Simulation summary

iron arsenide (Fm-3m, #225)
functional: DFT-PBEsol
remark: not the ground state
ΔHf: 0.2 eV/atom
measured: FeAs (westerveldite, Pnma): formation enthalpy -43.51 kJ/mol (298.15 K)

F2OSb2Sr2Ti2 (I4/mmm, #139), +1.5% (001) biaxial strain
functional: PET-OMat-S (machine-learned potential)
elastic strain energy: 4.359 meV/atom
average in-plane stress (tensile positive): 2.192 GPa

CsCl-type MnPt
functional: DFT-PBE
remark: not the ground state; doubtful
density of states within about 0.2 eV of the Fermi energy: 0.674 states/eV per atom
average electron speed at the Fermi level: 4.599 10⁵ m/s
spin polarisation near the Fermi level: -49.76 %

Ag6CTe (P-6m2)
functional: PET-OMAD-S (machine-learned potential)
ΔHf: 0.7 eV/atom

Zn5S3Se2 (R3m), +3% shear strain between [11-20] and [1-100]
functional: DFT (LDA)
calculated minimum direct band gap: 1.434 eV

tungsten disulfide, two-dimensional crystal, +1% in-plane uniaxial strain perpendicular to the shortest lattice vector
functional: DFT (r2SCAN)
calculated band gap: 1.8 eV

zinc-blende ZnO, -2% (111) biaxial strain
functional: Tersoff (force field)
remark: without LO-TO splitting
top zone-centre optical mode: 677 1/cm
measured: ZnO (P63mc): highest zone-centre phonon 552 cm⁻¹ (the silent B1 mode, at 10 K, by inelastic neutron scattering, on a single crystal)

Hf3O8Zr (I-42d, #122)
functional: MACE-MPA-0 (machine-learned potential)
arithmetic mean of the Voigt and Reuss shear moduli: 42.54 GPa
aggregate Young's modulus Y (VRH): 117.3 GPa
frequency of the highest optical mode at Γ in the computed cell: 702.6 1/cm
total-energy difference E − E(ordered P-4m2): 0.495 meV/atom
Poisson's ratio (Voigt–Reuss–Hill average): 0.379
longitudinal sound speed in the polycrystalline material: 5.498 km/s

CaINNa2 (P4/mmm, #123)
functional: DFT-PBE
ΔHf: -0.6 eV/atom

Al7CoCu4Ir4 (Cmm2, #35)
functional: MACE-MPA-0 (machine-learned potential)
ΔHf: -0.5 eV/atom

NaS3Ta (R3c, #161)
functional: DFT-PBEsol
harmonic mean of the directional hole effective masses: 0.798 m_0

Se5V2 (I4/mmm, #139)
functional: DFT-PBEsol
cell volume per atom: 33 Å^3/atom